Computed values

* Ga2Na2SeTe3 (C2, No. 5): PBEsol a-axis length 11.97 Å, cell length b 7.109 Å, cell parameter along the c axis 6.973 Å, density ρ 4.323 g/cm^3, average nearest-neighbour interatomic distance 2.605 Å, β (conventional cell) 123.1 degrees
* Cu2YLaO4 (P-3m1, No. 164): r²SCAN a-axis length 3.696 Å, cell parameter along the c axis 11.31 Å, density ρ 5.198 g/cm^3, average nearest-neighbour interatomic distance 1.942 Å
* AlScN2 (Pmmn, No. 59), under uniaxial strain of +3% in the [100] direction: r²SCAN a-axis length 3.097 Å, cell length b 4.337 Å, cell parameter along the c axis 6.018 Å, density ρ 4.107 g/cm^3, average nearest-neighbour interatomic distance 2.101 Å, shortest N–neighbor distance in the first coordination shell 2.061 Å
* Pt3RhCa2 (R-3m, No. 166): r²SCAN a-axis length 5.386 Å, cell parameter along the c axis 13.14 Å, density ρ 11.60 g/cm^3, average nearest-neighbour interatomic distance 2.837 Å, shortest Ca–neighbor distance in the first coordination shell 3.140 Å, longest Ca–neighbour distance in the first coordination sphere 3.304 Å
* Al3NiSc3Si2 (P-62m, No. 189): r²SCAN a-axis length 6.565 Å, cell parameter along the c axis 3.960 Å, density ρ 3.715 g/cm^3, average nearest-neighbour interatomic distance 2.585 Å
* AuPS2 (Cm, No. 8): r²SCAN+D3(BJ) a-axis length 11.53 Å, cell length b 3.589 Å, cell parameter along the c axis 4.298 Å, density ρ 5.603 g/cm^3, average nearest-neighbour interatomic distance 2.090 Å, mean nearest-neighbour (NN) separation for sulfur 2.028 Å
* MgCdZnS3 (R3m): HSE06 a-axis length 4.001 Å, cell parameter along the c axis 29.46 Å, density ρ 3.638 g/cm^3, average nearest-neighbour interatomic distance 2.418 Å
* Al2B4N3P3 (C222), -1.5% uniaxial strain along [100]: r²SCAN a-axis length 4.436 Å, cell length b 13.45 Å, cell parameter along the c axis 4.090 Å, density ρ 3.159 g/cm^3, average nearest-neighbour interatomic distance 1.765 Å, shortest P–neighbor distance in the first coordination shell 2.000 Å
* Mg2Cd2HgSeTe4 (Cm), -2% biaxial strain in the (010) plane: HSE06 a-axis length 23.20 Å, cell length b 4.650 Å, cell parameter along the c axis 6.279 Å, density ρ 5.414 g/cm^3, average nearest-neighbour interatomic distance 2.711 Å, shortest Mg–neighbor distance in the first coordination shell 2.550 Å
* ScBrI2 (C2/m, No. 12), under an applied pressure of 6 GPa: HSE06+D3 a-axis length 11.89 Å, cell length b 5.553 Å, cell parameter along the c axis 7.552 Å, density ρ 5.380 g/cm^3, average nearest-neighbour interatomic distance 2.691 Å, shortest Sc–neighbor distance in the first coordination shell 2.596 Å
* Al2In3As3Sb2 (R3m, No. 160), under biaxial strain of +3% in the (10-10) plane: r²SCAN a-axis length 4.298 Å, cell parameter along the c axis 54.80 Å, density ρ 4.808 g/cm^3, average nearest-neighbour interatomic distance 2.628 Å, shortest As–neighbor distance in the first coordination shell 2.501 Å, longest As–neighbour distance in the first coordination sphere 2.714 Å
* Al2Sc5N7 (R-3m, No. 166), under biaxial strain of +0.5% in the (0001) plane: r²SCAN a-axis length 3.116 Å, cell parameter along the c axis 52.80 Å, density ρ 4.228 g/cm^3, average nearest-neighbour interatomic distance 2.181 Å, shortest Al–neighbor distance in the first coordination shell 2.122 Å, longest Al–neighbour distance in the first coordination sphere 2.122 Å
* orthorhombic IrV, under uniaxial strain of -1.2% in the [010] direction: r²SCAN a-axis length 5.776 Å, cell length b 6.647 Å, cell parameter along the c axis 2.817 Å, density ρ 14.94 g/cm^3, average nearest-neighbour interatomic distance 2.480 Å, shortest Ir–neighbor distance in the first coordination shell 2.628 Å; vs expt.: IrV (Cmmm): a = 5.791, b = 6.756, c = 2.796 Å (diffraction, on the paper's own axes)
* Zr3MgN (Pmmm, No. 47), under uniaxial strain of -3.6% in the [100] direction: r²SCAN a-axis length 3.210 Å, cell length b 4.464 Å, cell parameter along the c axis 6.522 Å, density ρ 5.543 g/cm^3, average nearest-neighbour interatomic distance 2.424 Å, shortest N–neighbor distance in the first coordination shell 2.225 Å
* Ag3RbTe2 (P-3m1, No. 164): r²SCAN a-axis length 5.915 Å, cell parameter along the c axis 7.244 Å, density ρ 5.025 g/cm^3, average nearest-neighbour interatomic distance 2.859 Å
* AlGa3P2Sb2 (R3m, No. 160), under uniaxial strain of +1.2% in the [11-20] direction: r²SCAN a-axis length 4.109 Å, cell parameter along the c axis 40.23 Å, density ρ 4.550 g/cm^3, average nearest-neighbour interatomic distance 2.460 Å, shortest Ga–neighbor distance in the first coordination shell 2.368 Å, longest Ga–neighbour distance in the first coordination sphere 2.655 Å